Q: What does DFT (r2SCAN) give for Ca5Ga2P4 (Cmce)?
A: The a-axis lattice constant is 5.623 Å, the lattice parameter b is 13.03 Å, the unit-cell parameter c is 16.36 Å, the density ρ is 2.571 g cm⁻³, the average nearest-neighbor distance is 2.604 Å and the minimum first-shell distance around P is 2.442 Å.

Task: estimate the DFT (r2SCAN) result for Ta16AlGa (C2/m) (at 2.5 GPa).
Answer: a-axis lattice constant 10.25 Å, lattice parameter b 9.632 Å, unit-cell parameter c 6.801 Å, density ρ 15.68 g cm⁻³, average nearest-neighbor distance 2.821 Å and minimum first-shell distance around Al 2.823 Å

Experimentally, SO2 (Aea2) has a = 6.07, b = 5.94, c = 6.14 Å (143 K, diffraction, on the paper's own axes). Experimentally, SO2 (phase not stated) at ambient pressure has a density of 1.9 g/cm³.
Q: What does HSE06+D3 give for SO2 (Aea2) (at 2 GPa)?
A: The a-axis lattice constant is 5.804 Å, the lattice parameter b is 5.673 Å, the unit-cell parameter c is 5.843 Å, the density ρ is 2.212 g cm⁻³, the average nearest-neighbor distance is 1.423 Å and the minimum first-shell distance around S is 1.423 Å.

In the lab, Mo3Pt (Pm-3n) shows a = 4.989 Å (A15).
Task: estimate the DFT (r2SCAN) result for Cr3Si-type Mo3Pt.
Answer: a-axis lattice constant 4.990 Å, density ρ 12.91 g cm⁻³, average nearest-neighbor distance 2.569 Å, minimum first-shell distance around Mo 2.495 Å and largest Mo–ligand distance in the first coordination shell 3.056 Å

Q: What does r²SCAN+D3(BJ) give for Hf2SnS5Se (P3m1)?
A: The a-axis lattice constant is 3.653 Å, the unit-cell parameter c is 17.83 Å, the density ρ is 5.760 g cm⁻³ and the average nearest-neighbor distance is 2.560 Å.

Measurements on C2H18CdN2O12S2 (P-1) find a = 6.911, b = 7.306, c = 7.363 Å (single crystal, 293 K, single-crystal X-ray diffraction, on the paper's own axes).
Task: estimate the r²SCAN+D3(BJ) result for C2H18CdN2O12S2 (P-1, no. 2) (under 1 GPa pressure).
Answer: a-axis lattice constant 6.833 Å, lattice parameter b 7.091 Å, unit-cell parameter c 7.288 Å, density ρ 2.300 g cm⁻³ and average nearest-neighbor distance 1.179 Å

Q: What does DFT (r2SCAN) give for intermetallic Ag5In2Sn (I4/mmm, no. 139)?
A: The a-axis lattice constant is 7.190 Å, the unit-cell parameter c is 6.124 Å, the density ρ is 9.313 g cm⁻³ and the average nearest-neighbor distance is 2.967 Å.

Q: What does hybrid DFT (HSE06) give for Sc5AgS8 (F-43m) (-0.5% biaxial strain in the (111) plane)?
A: The a-axis lattice constant is 10.72 Å, the density ρ is 3.176 g cm⁻³, the average nearest-neighbor distance is 2.496 Å, the minimum first-shell distance around Sc is 2.466 Å, the largest Sc–ligand distance in the first coordination shell is 2.660 Å and the strain perpendicular to the (111) plane is 0.470 %.

Task: estimate the DFT (r2SCAN) result for BaLa2O2 (I4/mmm) (+2% biaxial strain in the (110) plane).
Answer: a-axis lattice constant 4.213 Å, unit-cell parameter c 20.23 Å, density ρ 4.137 g cm⁻³, average nearest-neighbor distance 2.757 Å, minimum first-shell distance around Ba 4.213 Å and largest Ba–ligand distance in the first coordination shell 4.213 Å

Task: estimate the hybrid DFT (HSE06) result for AlB3As4 (R3m, no. 160) (uniaxial strain ε = +1% along [1-100]).
Answer: a-axis lattice constant 3.536 Å, unit-cell parameter c 35.23 Å, density ρ 4.717 g cm⁻³, average nearest-neighbor distance 2.108 Å, minimum first-shell distance around As 2.069 Å and largest As–ligand distance in the first coordination shell 2.309 Å

Q: What does DFT (r2SCAN) give for Ag2CuSbS4 (I-42m, no. 121)?
A: The a-axis lattice constant is 5.451 Å, the unit-cell parameter c is 12.03 Å, the density ρ is 4.917 g cm⁻³ and the average nearest-neighbor distance is 2.378 Å.

Task: estimate the DFT-PBEsol result for Cu2HgGeSTe3 (Cm, no. 8).
Answer: a-axis lattice constant 8.435 Å, lattice parameter b 8.464 Å, unit-cell parameter c 7.081 Å, density ρ 6.585 g cm⁻³, average nearest-neighbor distance 2.421 Å and conventional unit-cell parameter β 125.6 °

Q: What does hybrid DFT (HSE06) give for magnesium aluminum phosphide (Mg3Al2P4) (C2/c, no. 15) (under 6 GPa pressure)?
A: The a-axis lattice constant is 11.68 Å, the lattice parameter b is 8.564 Å, the unit-cell parameter c is 6.519 Å, the density ρ is 2.555 g cm⁻³ and the average nearest-neighbor distance is 2.393 Å.

In the lab, S (C2/c) shows a = 12.533, b = 10.275 Å (single crystal, 163 K, single-crystal X-ray diffraction, on the paper's own axes). In the lab, S (S10, C2/c) at ambient pressure shows a density of 2.103 g/cm³ (163 K).
Task: estimate the HSE06+D3 result for S (C2/c) (at 6 GPa).
Answer: a-axis lattice constant 4.989 Å, lattice parameter b 6.952 Å, unit-cell parameter c 4.833 Å, density ρ 2.716 g cm⁻³, average nearest-neighbor distance 1.967 Å and minimum first-shell distance around S 1.967 Å

Measurements on C18H8N4O2 (C2/m) find a = 10.591, b = 16.035, c = 3.802 Å (296 K, X-ray diffraction, on the paper's own axes).
Q: What does HSE06+D3 give for C18H8N4O2 (C2/m, no. 12) (under 6 GPa pressure)?
A: The a-axis lattice constant is 9.819 Å, the lattice parameter b is 15.47 Å, the unit-cell parameter c is 3.409 Å, the density ρ is 2.003 g cm⁻³, the average nearest-neighbor distance is 1.195 Å and the minimum first-shell distance around O is 1.228 Å.

Q: What does r²SCAN+D3(BJ) give for Pd3SeS5 (R3) (-1% biaxial strain in the (0001) plane)?
A: The a-axis lattice constant is 6.147 Å, the unit-cell parameter c is 14.67 Å, the density ρ is 5.795 g cm⁻³, the average nearest-neighbor distance is 2.397 Å, the minimum first-shell distance around Se is 2.485 Å and the largest Se–ligand distance in the first coordination shell is 2.485 Å.

Q: What does DFT (r2SCAN) give for Ge5SSe2Te2 (R-3m) (at 3 GPa)?
A: The a-axis lattice constant is 3.987 Å, the unit-cell parameter c is 48.54 Å, the density ρ is 6.025 g cm⁻³, the average nearest-neighbor distance is 2.796 Å, the minimum first-shell distance around Ge is 2.710 Å and the largest Ge–ligand distance in the first coordination shell is 2.904 Å.

Q: What does DFT (r2SCAN) give for Ce2N2Cl5 (Cmmm, no. 65) (under 3 GPa pressure)?
A: The a-axis lattice constant is 8.246 Å, the lattice parameter b is 13.47 Å, the unit-cell parameter c is 3.986 Å, the density ρ is 3.642 g cm⁻³, the average nearest-neighbor distance is 2.425 Å and the minimum first-shell distance around Ce is 1.993 Å.

In the lab, unstrained LaGa2 (hexagonal, P6/mmm) shows a = 4.329 Å.
Q: What does DFT-PBEsol give for intermetallic LaGa2 (P6/mmm, no. 191) (-1.2% isotropic strain within the (11-20) plane)?
A: The a-axis lattice constant is 4.264 Å, the unit-cell parameter c is 4.315 Å, the density ρ is 6.743 g cm⁻³, the average nearest-neighbor distance is 2.727 Å, the minimum first-shell distance around Ga is 2.460 Å and the largest Ga–ligand distance in the first coordination shell is 2.479 Å.

Task: estimate the r²SCAN+rVV10 result for Sn2GeSSe5 (P3m1, no. 156).
Answer: a-axis lattice constant 3.727 Å, unit-cell parameter c 18.42 Å, density ρ 5.523 g cm⁻³ and average nearest-neighbor distance 2.639 Å

Experimentally, C15H10O2 (P-1) has a = 3.89, b = 9.384, c = 14.852 Å (single crystal, 296 K, single-crystal X-ray diffraction, on the paper's own axes).
Q: What does HSE06+D3 give for C15H10O2 (P-1, no. 2)?
A: The a-axis lattice constant is 3.864 Å, the lattice parameter b is 9.314 Å, the unit-cell parameter c is 14.73 Å, the density ρ is 1.435 g cm⁻³, the average nearest-neighbor distance is 1.147 Å and the minimum first-shell distance around C is 1.079 Å.

Task: estimate the DFT (r2SCAN) result for FeCo15Ni4 (P4/mmm).
Answer: a-axis lattice constant 3.480 Å, unit-cell parameter c 17.82 Å, density ρ 9.039 g cm⁻³, average nearest-neighbor distance 2.457 Å, minimum first-shell distance around Fe 2.461 Å and largest Fe–ligand distance in the first coordination shell 2.561 Å

Q: What does DFT (r2SCAN) give for palladium tantalum fluoride (PdTaF6) (Fm-3m, no. 225) (under 6 GPa pressure)?
A: The a-axis lattice constant is 8.273 Å, the density ρ is 4.708 g cm⁻³, the average nearest-neighbor distance is 1.936 Å, the minimum first-shell distance around F is 1.892 Å, the largest F–ligand distance in the first coordination shell is 1.892 Å and the volume change is -10.41 %.

As measured, Mo3Si (Pm-3n) has a = 4.888 Å (A15) and a density of 8.97 g/cm³ (A15, from lattice constants, X-ray).
Q: What does DFT (r2SCAN) give for Cr3Si-type Mo3Si?
A: The a-axis lattice constant is 4.890 Å, the density ρ is 8.973 g cm⁻³, the average nearest-neighbor distance is 2.517 Å, the minimum first-shell distance around Si is 2.734 Å and the largest Si–ligand distance in the first coordination shell is 2.734 Å.